Calculated properties

Experimentally, CaF2 (Fm-3m) has a zone-centre LO phonon of 473 cm⁻¹ (fluorite) and a Debye temperature of 474 K (fluorite, calorimetric). At the r²SCAN level, fluorite calcium fluoride shows a highest lattice vibrational frequency of 475 1/cm, a highest longitudinal-optic mode frequency at the Brillouin zone centre of 475 1/cm, a phonon band center of 259 1/cm, a Debye temperature θD from the average phonon frequency of 497 K, a maximum phonon gap width Δω_max of 0 1/cm and a zero-point energy (ZPE) of 48.2 meV atom⁻¹. According to r²SCAN, ordered MgSe₀.₅S₀.₅ (R3̄m, No. 166) has a highest lattice vibrational frequency of 374 1/cm, a highest longitudinal-optic mode frequency at the Brillouin zone centre of 367 1/cm, a phonon band center of 195 1/cm, a Debye temperature θD from the average phonon frequency of 374 K, a maximum phonon gap width Δω_max of 0 1/cm and a zero-point energy (ZPE) of 36.3 meV atom⁻¹. At the r²SCAN+rVV10 level, ordered GeTe₀.₅Se₀.₅ (R3m, No. 160) shows a highest lattice vibrational frequency of 219 1/cm, a phonon band center of 119 1/cm, a Debye temperature θD from the average phonon frequency of 228 K, a maximum phonon gap width Δω_max of 20 1/cm, a zero-point energy (ZPE) of 22.2 meV atom⁻¹ and a cV(298 K) of 0.274 J/(g K). At the r²SCAN+U level, manganotapiolite (manganese tantalate) shows a highest lattice vibrational frequency of 882 1/cm, a phonon band center of 356 1/cm, a Debye temperature θD from the average phonon frequency of 683 K, a maximum phonon gap width Δω_max of 28 1/cm, a zero-point energy (ZPE) of 66.2 meV atom⁻¹ and a cV(298 K) of 0.335 J/(g K). At the r²SCAN level, CuBi₃O₆ (Cmc2₁, No. 36) (remark: has imaginary modes; may be too low, without LO-TO splitting) shows a highest lattice vibrational frequency of 536 1/cm. According to r²SCAN+rVV10, AlScBa₂S₅ (Cmc2₁, No. 36) has a highest lattice vibrational frequency of 509 1/cm, a highest longitudinal-optic mode frequency at the Brillouin zone centre of 509 1/cm, a phonon band center of 205 1/cm, a Debye temperature θD from the average phonon frequency of 393 K, a maximum phonon gap width Δω_max of 33 1/cm and a zero-point energy (ZPE) of 38.1 meV atom⁻¹. According to r²SCAN+rVV10, InTeSe₃ (P2₁/m, No. 11) (remark: has imaginary modes; may be too low, without LO-TO splitting) has a highest lattice vibrational frequency of 216 1/cm. According to r²SCAN+U, NbFeO₃F (P2₁/m, No. 11) has a highest lattice vibrational frequency of 1005 1/cm, a highest longitudinal-optic mode frequency at the Brillouin zone centre of 1000 1/cm, a phonon band center of 338 1/cm, a Debye temperature θD from the average phonon frequency of 649 K, a maximum phonon gap width Δω_max of 84 1/cm and a zero-point energy (ZPE) of 62.9 meV atom⁻¹. According to r²SCAN+rVV10, Sn₃Ba₂S₈ (C2/m, No. 12) has a highest lattice vibrational frequency of 357 1/cm, a highest longitudinal-optic mode frequency at the Brillouin zone centre of 357 1/cm, a phonon band center of 183 1/cm, a Debye temperature θD from the average phonon frequency of 351 K, a maximum phonon gap width Δω_max of 0 1/cm and a zero-point energy (ZPE) of 34.0 meV atom⁻¹. At the r²SCAN level, calciborite (CaB2O4) (Pccn) shows a highest lattice vibrational frequency of 1454 1/cm, a phonon band center of 604 1/cm, a Debye temperature θD from the average phonon frequency of 1159 K, a maximum phonon gap width Δω_max of 144 1/cm, a zero-point energy (ZPE) of 112.3 meV atom⁻¹ and a cV(298 K) of 0.780 J/(g K). At the r²SCAN level, Cs₂AsOF₅ (I4mm, No. 107) shows a highest lattice vibrational frequency of 887 1/cm, a highest longitudinal-optic mode frequency at the Brillouin zone centre of 887 1/cm, a phonon band center of 271 1/cm, a Debye temperature θD from the average phonon frequency of 521 K, a maximum phonon gap width Δω_max of 276 1/cm and a zero-point energy (ZPE) of 50.5 meV atom⁻¹. According to r²SCAN+rVV10, BiIn2Se4I (Pnma) has a highest lattice vibrational frequency of 225 1/cm, a highest longitudinal-optic mode frequency at the Brillouin zone centre of 225 1/cm, a phonon band center of 116 1/cm, a Debye temperature θD from the average phonon frequency of 222 K, a maximum phonon gap width Δω_max of 0 1/cm and a zero-point energy (ZPE) of 21.5 meV atom⁻¹. According to r²SCAN, Li3AuS2 (Ibam) has a highest lattice vibrational frequency of 442 1/cm, a highest longitudinal-optic mode frequency at the Brillouin zone centre of 428 1/cm, a phonon band center of 237 1/cm, a Debye temperature θD from the average phonon frequency of 455 K, a maximum phonon gap width Δω_max of 15 1/cm and a zero-point energy (ZPE) of 44.1 meV atom⁻¹. According to r²SCAN, genthelvite (Be₃Zn₄Si₃O₁₂S) has a highest lattice vibrational frequency of 1035 1/cm, a highest longitudinal-optic mode frequency at the Brillouin zone centre of 1035 1/cm, a phonon band center of 489 1/cm, a Debye temperature θD from the average phonon frequency of 938 K, a maximum phonon gap width Δω_max of 70 1/cm and a zero-point energy (ZPE) of 90.9 meV atom⁻¹. According to r²SCAN+rVV10, C₇H₃KN₂O₆ (C2/c, No. 15) has a highest lattice vibrational frequency of 3221 1/cm and a highest longitudinal-optic mode frequency at the Brillouin zone centre of 3221 1/cm. According to r²SCAN+rVV10, CsBeCl3 (C2/m) has a highest lattice vibrational frequency of 669 1/cm, a highest longitudinal-optic mode frequency at the Brillouin zone centre of 669 1/cm, a phonon band center of 209 1/cm, a Debye temperature θD from the average phonon frequency of 402 K, a maximum phonon gap width Δω_max of 163 1/cm and a zero-point energy (ZPE) of 39.0 meV atom⁻¹. In experiments on ZnSe (F-43m), the Debye temperature is 276 K (calorimetric, T→0 limit from published cryogenic heat capacities). In experiments on ZnSe (zincblende, F-43m), the zone-centre LO phonon is 250 cm⁻¹. According to r²SCAN, 4H-ZnSe (P63mc) has a highest lattice vibrational frequency of 249 1/cm, a highest longitudinal-optic mode frequency at the Brillouin zone centre of 249 1/cm, a phonon band center of 154 1/cm, a Debye temperature θD from the average phonon frequency of 294 K, a maximum phonon gap width Δω_max of 0 1/cm and a zero-point energy (ZPE) of 28.5 meV atom⁻¹. According to r²SCAN+rVV10, AlTlSe₂ (I4/mcm, No. 140) has a highest lattice vibrational frequency of 413 1/cm, a phonon band center of 153 1/cm, a Debye temperature θD from the average phonon frequency of 293 K, a maximum phonon gap width Δω_max of 78 1/cm, a zero-point energy (ZPE) of 28.4 meV atom⁻¹ and a cV(298 K) of 0.239 J/(g K). According to r²SCAN, TaB (tantalum monoboride) (Cmcm, No. 63) has a highest lattice vibrational frequency of 675 1/cm, a phonon band center of 377 1/cm, a Debye temperature θD from the average phonon frequency of 724 K, a maximum phonon gap width Δω_max of 245 1/cm, a zero-point energy (ZPE) of 70.2 meV atom⁻¹ and a cV(298 K) of 0.193 J/(g K). According to r²SCAN, B2 MgSc has a highest lattice vibrational frequency of 268 1/cm, a phonon band center of 182 1/cm, a Debye temperature θD from the average phonon frequency of 349 K, a maximum phonon gap width Δω_max of 24 1/cm, a zero-point energy (ZPE) of 33.9 meV atom⁻¹ and a cV(298 K) of 0.671 J/(g K). According to r²SCAN, ilmenite cadmium titanate (R3̄, No. 148) has a highest lattice vibrational frequency of 748 1/cm, a highest longitudinal-optic mode frequency at the Brillouin zone centre of 743 1/cm, a phonon band center of 342 1/cm, a Debye temperature θD from the average phonon frequency of 657 K, a maximum phonon gap width Δω_max of 0 1/cm and a zero-point energy (ZPE) of 63.7 meV atom⁻¹. According to r²SCAN+U, ordered W₀.₅Mo₀.₅O₂ (Cmmm, No. 65) has a highest lattice vibrational frequency of 783 1/cm, a phonon band center of 383 1/cm, a Debye temperature θD from the average phonon frequency of 735 K, a maximum phonon gap width Δω_max of 0 1/cm, a zero-point energy (ZPE) of 71.2 meV atom⁻¹ and a cV(298 K) of 0.323 J/(g K). According to r²SCAN+U, VCaF₄ (C2/c, No. 15) has a highest lattice vibrational frequency of 585 1/cm, a highest longitudinal-optic mode frequency at the Brillouin zone centre of 573 1/cm, a phonon band center of 266 1/cm, a Debye temperature θD from the average phonon frequency of 511 K, a maximum phonon gap width Δω_max of 0 1/cm and a zero-point energy (ZPE) of 49.5 meV atom⁻¹. According to r²SCAN+U, FeBaF₅ (P2₁/c, No. 14) has a highest lattice vibrational frequency of 584 1/cm, a highest longitudinal-optic mode frequency at the Brillouin zone centre of 583 1/cm, a phonon band center of 249 1/cm, a Debye temperature θD from the average phonon frequency of 477 K, a maximum phonon gap width Δω_max of 29 1/cm and a zero-point energy (ZPE) of 46.3 meV atom⁻¹.